Computed values

According to r²SCAN, CdNi₃N (Pm-3m) has a D_calc of 9.03 g cm⁻³, a decomposition energy ΔE_d (compound minus competing phases) of -88 meV/atom, a cohesive energy (E_coh) of 4.06 eV atom⁻¹ and a Fermi-level density of states of 0.50 per eV per atom. At the r²SCAN level, MoNbNaO₆ (R3) shows a static ε_r of 28.3. At the r2SCAN+rVV10 level, ZrBr₂Cl (Cmcm) shows a volume of 29.2 Å^3/atom. According to r²SCAN, PdO₂ (Pa-3) has a D_calc of 7.86 g cm⁻³, a decomposition energy ΔE_d (compound minus competing phases) of 69 meV/atom, a cohesive energy (E_coh) of 3.64 eV atom⁻¹ and a Fermi-level density of states of 0.43 per eV per atom. Measurements on PdO2 (rutile, P42/mnm) find a density of 7.44 g/cm³ (powder, pycnometric). At the r2SCAN, of the electrons alone, at long wavelengths level, spinel Sc₂CdSe₄ shows a Δn of 0.000 and a refr. index of 2.761. At the a learned potential, on a structure that the potential relaxed and DFT didn't level, Mg₃Ho₅P₅S₂ (P3m1) shows a volume of the MLFF-optimized structure without DFT optimization of 21.27 Å^3/atom, an E_f (MLIP energy and geometry, not DFT-relaxed) of -1.595 eV atom⁻¹ and a machine-learned force field energy above the hull of competing phases (MLFF-optimised geometry, not optimised by DFT) of 73 meV/atom. At the r2SCAN+rVV10 level, Re3Se4Cl (P-1) shows an E_f of -0.57 eV atom⁻¹. At the linear response in PBEsol level, ZnZr (Pm-3m) shows an electron-phonon coupling strength of 0.10. At the Boltzmann equation in PET-MAD, on a structure that the potential relaxed and DFT didn't level, RbNa3Br4 (R-3m) (temperature: 250) shows a relative coherence contribution to the lattice thermal conductivity at 250 K (BTE, machine-learned potential) of 11 %, a relative contribution of four-phonon processes to the scattering of heat-carrying modes at 250 K, from the Boltzmann transport equation with a machine-learned potential of 16 % and a MLIP-BTE mean free path Λ_50 at 50% thermal conductivity accumulation at 250 K of 8.0 nm. At the time-dependent r2SCAN level, Nb₃B₃C (Cmcm) shows a main peak position of the TDDFT energy-loss function of 24.0 eV. At the r²SCAN level, CdThGe (I4/mmm) shows a volume of 24.5 Å^3/atom. At the HSE level, zinc blende BeO shows an E_f of -2.86 eV atom⁻¹. Experiment gives BeO (P63mc) a formation enthalpy of -143.1 kcal/mol (298 K). According to r²SCAN, Al₂Mo₉Si (P4₂/mmc) has a D_calc of 8.76 g cm⁻³, a decomposition energy ΔE_d (compound minus competing phases) of 2 meV/atom, a cohesive energy (E_coh) of 5.49 eV atom⁻¹ and a Fermi-level density of states of 0.52 per eV per atom. According to r²SCAN, CeKIO₆ (P312) has an E_f of -1.68 eV atom⁻¹. According to r²SCAN, Ba2ZrS4 (I4/mmm) has a D_calc of 4.18 g cm⁻³, a decomposition energy ΔE_d (compound minus competing phases) of -3 meV/atom and a cohesive energy (E_coh) of 5.31 eV atom⁻¹. At the GGA-PBEsol level, GaTc₂Ta (Fm-3m) shows a magnetization M of 0.00 μB per atom. At the r²SCAN level, KTlBi2S4 (P2/m) shows a calculated E_gap of 0.92 eV. According to r2SCAN+D4, Ti₂N₂IBr (Pmm2) has an E_exf per unit area of 12.9 meV/Å². According to r2SCAN with independent particles and HSE06's gap, where absorption reaches 1 per μm, Hg₈Sb₃O₄F₁₅ (P-1) (remark: by direct transitions alone, 0.15 eV above the indirect gap) has an E(α = 1 μm⁻¹) of 3.36 eV. At the optB86b-vdW level, TlKCl₂ (P4/nmm) shows a D_calc of 4.12 g cm⁻³ and a decomposition energy ΔE_d (compound minus competing phases) of 7 meV/atom. At the HSE level, CrGaCu₂O₄ (P-3m1) shows a calculated direct gap E_g^dir of 2.98 eV. Experiment gives CrGaCu2O4 (alloy, 3-layer polytype, R-3m) a smallest direct gap of 3.2 eV (film, 10 K, transmittance). According to r²SCAN, TcNb (Pm-3m) has an electrical resistivity of a square nanowire 8 nm wide at 300 K (r2SCAN) of 18.8 uOhm cm. At the Boltzmann equation in PET-MAD, on a structure that the potential relaxed and DFT didn't level, Be₂NaKSb₂ (P-6m2) (temperature: 300, grain: 50) shows a relative coherence contribution to the lattice thermal conductivity at 300 K (BTE, machine-learned potential) of 0.0 %, a relative contribution of four-phonon processes to the scattering of heat-carrying modes at 300 K, from the Boltzmann transport equation with a machine-learned potential of 22 %, a MLIP-BTE mean free path Λ_50 at 50% thermal conductivity accumulation at 300 K of 41.7 nm and an average lattice thermal conductivity at 300 K for a grain size of 50 nm (BTE, machine-learning potential) of 4.1 W m-1 K-1. According to r2SCAN+rVV10 with independent particles and G0W0's gap, SnIn₂MgP₄ (I-4) (gap: G0W0, wavelength: 589, thickness: 500) has a high-frequency dielectric constant ε_∞ in the independent-particle approximation of 8.47. At the r²SCAN level, MgAl2HfN4 (R3m) shows a volume of 11.0 Å^3/atom. At the r2SCAN, of the electrons alone, at long wavelengths level, LiNaAs₂Te₄ (R-3m) shows a Δn of 1.758 and a refr. index of 4.280. At the linear response in PBEsol level, CuCaSi (P6₃/mmc) shows an electron-phonon coupling strength of 0.46. At the HSE level, TlAsS₂ (R-3) shows a calculated direct gap E_g^dir of 2.11 eV. Experiment gives TlAsS2 (lorandite, P21/c) a band gap of 2.25 eV (single crystal, polarized optical spectroscopy). According to r2SCAN, for the best-conducting or the mean polarisation, SrNiSn3 (I4mm) has a lowest plasmon excitation energy (polarization-averaged or polarized along the best-conducting direction) of 13.00 eV. At the r2SCAN, for the best-conducting or the mean polarisation level, PtCaP (P-6m2) shows a photon energy at which the imaginary part of the interband dielectric function reaches 1 (highest-conductivity polarization or polarization average) of 0.94 eV. At the LDA level, Rb₂GeCl₆ (Fm-3m) shows an absorption length at 30.4 nm (TDDFT) of 83.7 nm, an absorption length at 58.4 nm (TDDFT) of 8.3 nm, a 30.4 nm reflectivity calculated with time-dependent DFT of 0.51 %, a 58.4 nm reflectivity calculated with time-dependent DFT of 13.7 % and a ratio of the absorption depth at 30.4 nm to that at 58.4 nm of 10.1. According to DD-r2SCANH with spin-orbit coupling, vacancy-ordered double perovskite Cs2HfBr6 (Fm-3m) has a calculated E_gap of 5.61 eV.